Simulation summary

| Compound | Space group | Case | Theory | Remark | Result | experimental value |
|---|---|---|---|---|---|---|
| Cs2PdI6 | I4/mmm | - | DFT-r2SCAN | - | cell volume per atom 43 Å^3/atom | - |
| CdZn3SSe3 | R3m | - | PET-OMAD-S (machine-learned potential) | - | lowest ω_opt(Γ) (< 0 if imaginary) 56.29 cm^-1 | - |
| Ba2CaTi3O9 | Cmm2 | - | MACE-MPA-0 (machine-learned potential) | without LO-TO splitting | highest-frequency Γ mode without LO–TO splitting 765 cm^-1 | - |
| Pb2TiMnO6 | P4/mmm, #123 | -1.6% uniaxial deformation along [110] | CHGNet 0.3.0 (machine-learned potential) | - | strain energy 1.659 meV per atom; uniaxial tensile stress (negative in compression) -2.759 GPa | - |
| SnGe2 | P3m1, #156 | - | PW91 | doubtful: it includes the strain energy of another functional's geometry | formation enthalpy 0.1 eV atom⁻¹ | - |
| SnSi3C4 | P-43m, #215 | -1.6% uniaxial deformation along [111] | DFT-r2SCAN | without LO-TO splitting | highest-frequency Γ mode without LO–TO splitting 819 cm^-1 | - |
| 1T-SnSe2 | - | +1.5% [11-20] uniaxial strain, lateral dimensions fixed | GW (G0W0 from PBE) | - | theoretical E_gap 0.7 eV | unstrained SnSe2 (1T layered hexagonal (trigonal), P-3m1): band gap 1.0 eV (optical absorption) |
| CuAu-ordered Ga2SbAs | P-4m2, #115 | applied [110]–[001] shear of +3.38% | DFT (LDA) | - | lowest ω_opt(Γ) (< 0 if imaginary) 61.43 cm^-1 | - |
| PdCoTe2Se2 | P2/m | - | PET-OMat-S (machine-learned potential) | - | lowest ω_opt(Γ) (< 0 if imaginary) 89.24 cm^-1 | - |
| alpha-Hg2MoO4 | - | - | r2SCAN+rVV10 | - | cell volume per atom 16 Å^3/atom | - |
| rutile TiO2 | - | -2.4% uniaxial deformation along [001] | PBE+D3(BJ)-ATM | - | directional harmonic mean hole mass ⟨1/mh*⟩⁻¹ 6.286 mₑ; strain energy 7.565 meV per atom; uniaxial tensile stress (negative in compression) -9.761 GPa | unstrained TiO2 (anatase, I41/amd): hole mass 0.8 m_e |
| Al8As5Sb3 | Cm, #8 | - | DFT-PBE | - | theoretical lowest direct band-gap energy E_dir 0.667 eV | - |
| InGa5P3As3 | Cm | -1.5% biaxial strain in the (001) plane | PBEsol+D3(BJ) | - | theoretical lowest direct band-gap energy E_dir 0.706 eV | - |
| CsPbBr2I | Imma, #74 | C2/m ordering | DFT-PBEsol | - | cell volume per atom 43 Å^3/atom | - |
| zinc-blende SnC | - | - | DFT (LDA) | - | ne − no 0.000 | - |
| HfZrSe4 | I-4m2, #119 | - | DFT-r2SCAN | - | elastic stiffness c33 39.25 GPa; elastic stiffness c44 21.77 GPa; Poisson's ratio (Hill) 0.231; polycrystalline longitudinal sound velocity 3.812 km/s; vt (polycrystal) 2.256 km/s; Debye temperature from elastic wave velocities 248.6 K | - |
| FeAs2 | Pnnm, #58 | - | PET-MAD-S 1.6 (machine-learned potential) | - | cell volume per atom 15 Å^3/atom | volume 15.23 Å³/atom (diffraction) |
| NaBiTe2 | P3m1 | - | PET-OMat-S (machine-learned potential) | - | lowest ω_opt(Γ) (< 0 if imaginary) 37.30 cm^-1 | - |
| α-PbO | - | - | r2SCAN+rVV10 | without LO-TO splitting | highest-frequency Γ mode without LO–TO splitting 419 cm^-1 | - |
| InGaNAs | Cm | - | DFT-PBE | - | ρ_calc 5.839 g/cc; avg. NN distance rNN 2.192 Å; lattice parameter along the a axis 14.87 Å; cell parameter along the b axis 3.223 Å; lattice constant c 7.263 Å; conventional unit-cell parameter β 116.6 degrees | - |
| HfSeTe | - | nanosheet, strained +1.2% along both in-plane axes | DFT-PBE | - | valence band maximum below the vacuum level 4.8 eV | - |
| AuNi3 | Pm-3m | - | EAM (force field) | without LO-TO splitting | highest-frequency Γ mode without LO–TO splitting 249 cm^-1 | - |
| rock-salt CdS | Fm-3m | at 3 GPa | DFT (LDA) | - | theoretical E_gap 0.0 eV | CdS (P63mc) at ambient pressure: band gap 2.5 eV |
| orthorhombic La2Ti2O7 | Cmc21, #36 | ε_biax = -2.25% in the (001) plane | r2SCAN0 | - | theoretical E_gap 5.9 eV | unstrained La2Ti2O7 (monoclinic perovskite, P21): band gap 3.8 eV |
| VMoN2 | P-6m2, #187 | +1.5% uniaxial deformation along [11-20] | DFT-r2SCAN | - | near-Fermi-level density of states (DOS, window half-width ≈ 0.2 eV) 0.492 states/eV per atom; average Fermi velocity 4.091 10⁵ m/s | - |
| La2YLuO6 | Pm, #6 | - | DFT-PBE | without LO-TO splitting | highest-frequency Γ mode without LO–TO splitting 532 cm^-1 | - |
| PbCaHf2O6 | P4/mmm, #123 | - | MACE-MPA-0+D3(BJ) (machine-learned potential) | - | lowest ω_opt(Γ) (< 0 if imaginary) -192.3 cm^-1 | - |
| Bi4O4SeTe | C2/m, #12 | -1.5% uniaxial deformation along [001] | DFT-PBE | - | lattice parameter along the a axis 13.27 Å; cell parameter along the b axis 4.000 Å; lattice constant c 7.832 Å; ρ_calc 9.238 g/cc; avg. NN distance rNN 2.540 Å; minimum first-shell distance around O 2.329 Å | - |
| Mn2IrCo | C2/m, #12 | at 7.5 GPa | DFT-r2SCAN | not the ground state | magnetization M 1.1 μB/atom | - |
| cubic perovskite CaRuO3 | - | at the lattice parameters of SrRuO3 | DFT-PBE | - | near-Fermi-level density of states (DOS, window half-width ≈ 0.2 eV) 0.359 states/eV per atom; spin polarisation in the vicinity of the Fermi level -20.62 %; largest atomic spin magnetic moment 1.156 μB | - |
| VW2NbS8 | Pmm2 | -1.6% biaxial strain in the (010) plane | PBE+D3(BJ) | - | distance from S to its farthest first-shell neighbor 2.426 Å; strain component in the direction normal to (010) 0.432 % | - |
| Sc2SeTe2 | - | nanosheet | DFT-HSE06 | - | valence band maximum below the vacuum level 5.8 eV | - |